Simulation summary

orthorhombic EuCdGeSe$_4$ (#40) | PBE0 | m$_{spin}$(Eu): 6.94 Bohr magnetons
chalcopyrite cadmium silicon diphosphide, at the r²SCAN equilibrium geometry | mTASK | theoretical E$_g$^dir: 2.35 eV [experiment: smallest direct gap = 2.71 eV (chalcopyrite, 90 K, thermoreflectance)]
Heusler Ni$_2$NbAl | revTPSS | total magnetic moment per atom: 0.00 Bohr magnetons per atom
CeIr2 (Fd-3m) | BEEF-vdW, with its ensemble's spread | formation energy per atom: -0.79 eV/atom
CdO (Fm-3m) | vdW-DF-cx | lattice constant a: 4.698 Å [experiment: a = 4.69 Å (sodium chloride structure, 298 K)]
tetragonal TlAgTe$_2$ (#119) | r2SCAN0 | lattice constant a: 3.524 Å | c-axis length: 18.925 Å [experiment: a = 3.92, c = 15.22 Å (298 K)]
L12 trinickel aluminide | optB88-vdW | V/N: 11.3 Å³ per atom
GdSi (Pnma) | r2SCAN+D3 | formation energy per atom: -0.88 eV/atom
hausmannite (manganomanganic oxide) | PBE+U | c$_{33}$: 137 GPa | c$_{44}$: 50.0 GPa | c$_{66}$: 25.1 GPa
Magnéli phase V5O9 (P-1) | DFT-LDA | formation energy per atom: -2.69 eV/atom [experiment: formation enthalpy = -3393 kJ/mol, or -2.512 eV/atom (powder, 298.15 K, combustion calorimetry)]
α-lithium iridate (#12) | B3LYP | isotropic shear modulus: 62.5 GPa | E (polycrystalline average): 161 GPa | polycrystalline Poisson's ratio ν: 0.286 | c$_{11}$: 307 GPa | c$_{12}$: 108 GPa | c$_{13}$: 50.0 GPa
orthorhombic Ba$_3$Gd$_2$P$_4$S$_{16}$ (#60) | HSE06 hybrid DFT | m$_{spin}$(Gd): 7.00 Bohr magnetons
orthoferrite YbFO | HSE06+D3 | V/N: 10.8 Å³ per atom [experiment: volume = 11.01 Å³/atom (diffraction)]
cubic Laves phase YRh$_2$ | r2SCAN+D3 | lattice constant a: 7.463 Å [experiment: a = 7.498 Å (diffraction)]
triclinic BaPd(IO$_3$)$_4$ (#1), at the r²SCAN equilibrium geometry | G0W0@r2SCAN | theoretical E$_g$^dir: 4.15 eV [experiment: band gap = 1.97 eV (UV-vis diffuse reflectance)]
orthorhombic sodium ferrite (#33) | vdW-DF-cx | V/N: 13.5 Å³ per atom [experiment: volume = 13.60 Å³/atom (diffraction)]